Calculated properties

Compound	Space group	System	Functional	Remark	Result	measured
CaGeSeO6	P312	-	r²SCAN	-	static ε_r 9.8	-
W₃VC₄	Pmm2	-	LDA	-	N(E) within ~0.2 eV of E_F 0.444 states/eV per atom	-
Hg₂CdZnO₄	I-42m	-	r²SCAN	-	wavenumber of the lowest-lying optical phonon at the Brillouin zone centre (negative if imaginary) 28.65 1/cm	-
Mg₃Zn₃Se₄Te₂	P3m1	-	GGA-PBEsol	-	c33 85.32 GPa; c44 14.68 GPa; Poisson's ratio (Hill) 0.335; speed of sound (longitudinal, polycrystalline) 4.109 km s⁻¹; speed of sound (shear waves, polycrystal) 2.046 km s⁻¹; θ_D^el 230.1 K	-
Hf₂ZrS₆	Cm	-1% uniaxial strain parallel to [100]	GGA-PBEsol	without LO-TO splitting	highest optical phonon frequency at Γ 403 1/cm	-
MgYIr₂Ga₂	P-3m1	-2% isotropic strain within the (0001) plane	GGA-PBEsol	-	N(E) within ~0.2 eV of E_F 0.304 states/eV per atom; E_strain 12.93 meV per atom; half-trace of the in-plane stress tensor (compression negative) -6.288 GPa	-
Nb₂VAu₉	P-3m1	-	HSEsol	-	net magnetization 0.77 μB per atom	-
K₄Sr₄AsPBi₂	I4mm	-	MACE-MPA-0+D3(BJ) (machine-learned potential)	-	modulus of rigidity (Hill average) 7.65 GPa; isotropic Young's modulus in the Voigt–Reuss–Hill (VRH) scheme 20.18 GPa; c11 32.27 GPa; c12 6.78 GPa; c13 14.02 GPa; c33 35.00 GPa	-
Li₂ThGeSe₂S₂	P2/m	-	r²SCAN	-	E_form -1.35 eV atom⁻¹	-
Mg₂Zn₃Se₃TeS	Cm	-	TASK	doubtful	hole effective mass m_h* harmonically averaged over directions 0.656 m_0	-
Pt5Se6Te4	P3m1	at 0.5 GPa	rVV10	-	average volume per atom 23.2 Å^3/atom	-
Ga₃AlPSb₃	Cm	-2% isotropic strain within the (010) plane	r²SCAN	-	a 13.71 Å; unit cell dimension b 4.278 Å; c 7.168 Å; crystallographic density D_x 5.074 g/cm³; ⟨d_NN⟩ 2.486 Å; minimum first-shell distance around Ga 2.343 Å	-
Be2Si2PSb3	C2	-	HSE	-	average volume per atom 22.1 Å^3/atom	-
Ti₃CuAl₂	P3m1	-	r²SCAN+SOC	-	N(E) within ~0.2 eV of E_F 0.944 states/eV per atom	-
Sn₂GeSi	P-6m2	-	SevenNet-l3i5 (machine-learned potential)	-	c44 16.03 GPa; Poisson's ratio (Hill) 0.338; H_V (empirical estimate) 2.891 GPa; speed of sound (longitudinal, polycrystalline) 3.987 km s⁻¹; speed of sound (shear waves, polycrystal) 1.972 km s⁻¹; θ_D^el 215.8 K	-
alpha-Li₂O	-	+1.5% uniaxial strain parallel to [111]	GGA-PBEsol	-	a 4.599 Å; crystallographic density D_x 2.040 g/cm³; ⟨d_NN⟩ 1.984 Å; minimum first-shell distance around O 1.984 Å; d_max from O to its first coordination shell 2.015 Å; average lateral strain -0.307 %	unstrained Li2O (Fm-3m): a = 4.61 Å (300 K, neutron diffraction), density 2.013 g/cm³ (given as specific gravity)